{"compound": "AlB2-type scandium diboride", "space_group": "P6/mmm", "method": "SevenNet-l3i5 (machine-learned potential)", "volume [Å³/atom]": 10.1, "experimental value": "volume = 10.08 Å³/atom (diffraction)"}
{"compound": "CdGeN2 (cadmium germanium nitride)", "space_group": "R3m", "system": "cell parameters taken from ZnGeN2", "method": "DFT (LDA)", "density of states within about 0.2 eV of the Fermi level [states/eV per atom]": 0.094}
{"compound": "Na2Te (sodium telluride)", "space_group": "Fm-3m", "system": "uniaxial ε_[110] = +1.6%, ε⊥ = 0", "method": "GW (G0W0@PBE)", "calculated band gap [eV]": 3.43}
{"compound": "B1 potassium chloride", "method": "PBE+D3(BJ)", "hole mass (harmonic mean over directions) [m_e]": 1.635}
{"compound": "NiIr3", "space_group": "P4/mmm", "method": "DFT (r2SCAN)", "lowest optical phonon at the zone centre (negative if imaginary) [cm⁻¹]": 106.0}
{"compound": "Mo1 Nb1 P3 Ta1", "space_group": "P3m1", "method": "DFT (PBEsol)", "phonon-limited resistivity at 300 K [μΩ cm]": 24.4}
{"compound": "wurtzite cadmium selenide", "method": "DFT (PBEsol)", "shear modulus (Hill average) [GPa]": 14.81, "Young's modulus (Hill average) [GPa]": 40.58, "elastic constant C11 [GPa]": 72.93, "elastic constant C12 [GPa]": 44.50, "elastic constant C13 [GPa]": 37.99, "experimental value": "shear modulus = 15.3 GPa, Young's modulus = 42 GPa, C11 = 74.6 GPa, C12 = 46.09 GPa (single crystal, 298 K), C13 = 39.3 GPa (hexagonal, single crystal, constant electric field)"}
{"compound": "α-sodium molybdate", "method": "HSE06@PBE", "calculated band gap [eV]": 6.30, "experimental value": "optical gap = 4.57 eV (absorption edge from [F(R)hv]^2 plot, UV-Vis diffuse reflectance)"}